DFT results

r²SCAN0 predicts that C2As2F12N2Te4 (P21/c) (at 1 GPa) has a calculated Eg of 2.94 eV.
TASK predicts that Bi2 S3 (R-3m) (at 2 GPa) has an electronic density of states near the Fermi level (within about 0.2 eV) of 0.119 states/eV per atom.
DFT (PBEsol) gives As1 Ga1 H1 Rb1 (P63mc) (on the lattice of RbAlAsH) a Hill shear modulus of 22.70 GPa, a Hill Young's modulus EH of 55.89 GPa, a stiffness matrix element C11 of 77.47 GPa, a stiffness matrix element C12 of 29.29 GPa and a stiffness matrix element C13 of 16.32 GPa.
HSE06 hybrid DFT gives Hf1 O5 Pb1 Si1 (C2/c) (+1.5% biaxial strain in the (100) plane) (remark: doubtful) a CBM effective mass of 1.38 mₑ.
DFT (PBEsol) gives scheelite-type KTcO4 a CBM effective mass of 2.55 mₑ.
r²SCAN+D3(BJ) predicts that C12H6Se6 (C2/c) (at 8 GPa) has a mean atomic volume of 11.4 A^3/atom. As measured, C12H6Se6 (C2/c) at ambient pressure has a volume of 16.01 Å³/atom (295 K, diffraction).
GFN1-xTB (tight binding) gives Pb3CdTe4 (R-3m) a B0 of 77 GPa.
PET-OMAD-S (machine-learned potential) predicts that Ag2 Cd1 Ge1 Te4 (I-42m) (-4.5% uniaxial strain along [100]) has an E_strained − E_unstrained of 4.939 meV/atom and a σ_uniaxial (tensile > 0) of -0.992 GPa.
SevenNet-0 (machine-learned potential) predicts that Cu3 Mo1 Ni3 Ru1 (Cm) has a transverse elastic wave velocity in the polycrystal of 2.267 km s⁻¹ and a Debye characteristic temperature from elastic data of 330.2 K.
r²SCAN+D4 gives Bi1 F1 O1 (R-3m) (+3% shear strain between [1-100] and [0001]) a CBM effective mass of 0.53 mₑ.
PET-OMAD-S (machine-learned potential) gives In2 S3 (R-3c) (+0.5% uniaxial strain along [11-20]) an E_strained − E_unstrained of 0.131 meV/atom and a σ_uniaxial (tensile > 0) of 0.383 GPa.
r²SCAN+rVV10 gives C2N2S (Cmce) a mean atomic volume of 19.2 A^3/atom. Experiment gives C2N2S (Pbca) a volume of 18.88 Å³/atom (diffraction).
DFT-LDA gives a two-dimensional crystal of ordered GeS1.5Se0.5 (on the lattice of Sn2S3Se) a calculated direct band gap of 0.529 eV.
r2SCAN meta-GGA gives B4 Co1 Cu3 Fe4 (Amm2) a formation enthalpy of -0.05 eV per atom.
DFT (PBEsol) predicts that Al5 Nb1 Ti6 (P2/m) (at 12 GPa) has an electronic density of states near the Fermi level (within about 0.4 eV) of 0.760 states/eV per atom.
MACE-MPA-0 (machine-learned potential) predicts that Li2 S4 Sb1 Y1 (I-4m2) (remark: without LO-TO splitting) has an ω_max(Γ) of 269 1/cm.
r2SCAN meta-GGA predicts that Mn1 Sn2 (I4/mcm) (+2.4% biaxial strain in the (110) plane) has a mean atomic volume of 22.2 A^3/atom. In experiments on unstrained Mn1 Sn2 (I4/mcm), the volume is 20.13 Å³/atom (diffraction).
r²SCAN+SOC predicts that CsTlTcFCl5 (Imm2) has an electronic density of states near the Fermi level (within about 0.4 eV) of 0.859 states/eV per atom.
HSE06+D3 gives C1 O2 (R-3c) (at 0.5 GPa) a calculated direct band gap of 8.525 eV and a hole effective mass mh* harmonically averaged over directions of 4.526 mₑ.
r²SCAN+SOC predicts that Al2 O7 W2 (C2/m) (at 10 GPa) has a mean atomic volume of 10.3 A^3/atom.
HSE06@PBE gives ordered Hg0.5Mg0.5S (R3m) a calculated Eg of 1.69 eV.
r2SCAN meta-GGA predicts that CoNi3 (I4/mmm) has a net magnetization of 0.99 μB per atom. In experiments on CoNi3 (alloy, Fm-3m), the saturation moment per atom is 0.9625 μB (magnetic induction).
r²SCAN+rVV10 predicts that Pt2 Se10 Sn2 Ti1 (P3m1) (-1.2% uniaxial strain along [1-100]) has a mean lateral strain ε_lat of 0.518 %.
SCAN+rVV10 gives Mn3FePb2F12 (C2) a maximum local spin moment of 4.599 Bohr magnetons.